First-principles data

hexagonal rhenium diboride [P6_3/mmc]; rev-vdW-DF2; DOS near EF (about ±0.2 eV): 0.209 states/eV per atom
tetragonal Ba2NbSnO6 [P4/mmm], +1.5% biaxial strain in the (001) plane; r²SCAN; DOS near EF (about ±0.2 eV): 0.107 states/eV per atom
hollandite-type KIr4O8 [I4/m]; GGA-PBEsol; theoretical Eg: 0.00 eV
tetragonal Zr3GeO8 [I-42m]; GGA-PBEsol; isotropic shear modulus μ (Hill approximation): 65.83 GPa; VRH-averaged elastic modulus E: 179.2 GPa; elastic stiffness constant C11: 390.6 GPa; elastic stiffness constant C12: 185.4 GPa; elastic stiffness constant C13: 116.5 GPa
rhombohedral Au2Bi2PNCl2 [R3m]; r²SCAN; DOS near EF (about ±0.2 eV): 0.309 states/eV per atom
trigonal tellurium, +0.75% biaxial strain in the (0001) plane; PBEsol+D3; energy relative to the unstrained structure: 0.482 meV/atom; ⟨σ∥⟩ (tension positive): 0.372 GPa
rhombohedral ordered HgSe0.5Te0.5 [R-3m], at 1 GPa; GGA-PBE; average volume per atom: 26.2 Å3/atom
TlSe-type InGaTe2 [I4/mcm]; rev-vdW-DF2; E − E(P3m1): -2.05 meV/atom
antiperovskite Fe3RhN [Pm-3m], +0.5% biaxial strain in the (001) plane; GGA-PBE; largest atomic spin magnetic moment: 2.527 μ_B; energy relative to the unstrained structure: 0.561 meV/atom; ⟨σ∥⟩ (tension positive): 1.662 GPa
Y2O3 [R-3c]; r²SCAN; average volume per atom: 14.6 Å3/atom [observed: Y2O3 (Ia-3): volume = 15.07 Å³/atom (298 K, diffraction)]
rhombohedral ordered AlP0.8As0.2 [R3m]; GGA-PBE; average volume per atom: 21.4 Å3/atom
EuPd4C4 [P42/nmc]; PBE+U; a-axis lattice constant: 5.425 Å; c: 7.904 Å
orthorhombic HfZrGe2O8 [C222]; SevenNet-0 (machine-learned potential) (remark: without LO-TO splitting); highest Γ-point phonon frequency: 838 cm-1
Mo3AgS3 [P63/m]; SCAN; theoretical Eg: 0.00 eV
W3Mo2Si10 [C2/m], -1% uniaxial strain along [001]; PET-OMAD-S (machine-learned potential); energy relative to the unstrained structure: 1.498 meV/atom; uniaxial stress (+ tensile, − compressive): -3.656 GPa
tetragonal MnFeNi6 [P4/mmm], +1.5% biaxial strain in the (100) plane; MEAM (force field); energy relative to the unstrained structure: 3.669 meV/atom; ⟨σ∥⟩ (tension positive): 3.413 GPa
monoclinic ordered SnS0.75Se1.25 [Cm], +2% biaxial strain in the (100) plane; PBE+D3(BJ); a-axis lattice constant: 24.16 Å; lattice parameter b: 3.855 Å; c: 6.663 Å; theoretical density: 5.367 g/cm^3; avg. NN distance rNN: 2.667 Å; d_min(Sn–first shell): 2.608 Å
monoclinic InAlTe3 [Cm]; vdW-DF-cx; DOS near EF (about ±0.2 eV): 0.272 states/eV per atom
trigonal AlB3N2P2 [P3m1]; GFN1-xTB (tight binding); isotropic shear modulus μ (Hill approximation): 97.96 GPa; VRH-averaged elastic modulus E: 247.3 GPa; elastic stiffness constant C11: 299.1 GPa; elastic stiffness constant C12: 132.7 GPa; elastic stiffness constant C13: 74.44 GPa; elastic stiffness constant C33: 399.6 GPa
cubic indium trifluoride [Pm-3m]; LAK; theoretical Eg: 5.05 eV [observed: InF3 (R-3c): band gap = 8.2 eV]
tetragonal Ga3As2Bi [I-4m2]; PBE0 (remark: doubtful: the run may have ended in a false, metastable or unconverged electronic or spin state); theoretical Eg: 0.00 eV
tetragonal SnZr2GeO8 [P-4m2]; GGA-PBEsol (remark: doubtful); hole effective mass (harmonic mean over directions): 1.521 m_0
tetragonal ordered Al0.5In0.5 [P4/mmm], +1.5% uniaxial strain along [001]; GGA-PBE; a-axis lattice constant: 3.197 Å; c: 4.359 Å; theoretical density: 5.285 g/cm^3; avg. NN distance rNN: 3.140 Å; d_min(Al–first shell): 3.140 Å; d_max from Al to its first coordination shell: 3.197 Å
orthorhombic dinickel germanide [Pnma]; GGA-PBE; enthalpy of formation: -0.31 eV per atom [observed: formation enthalpy = -110.1 kJ/mol]